compound & space group & system & theory & remark & highest Γ-point phonon frequency [cm^-1] & experimental value \\
\hline
SrLaAuSTe$_{2}$ & Cmcm & -1.6% (001) biaxial strain & r²SCAN & without LO-TO splitting & 225 & - \\
stannite Cu$_{2}$CdGeSe$_{4}$ & - & - & r²SCAN & without LO-TO splitting & 264 & Cu2CdGeSe4 (Pmn21): highest zone-centre phonon 277 cm⁻¹ (powder, 295 K, micro-Raman) \\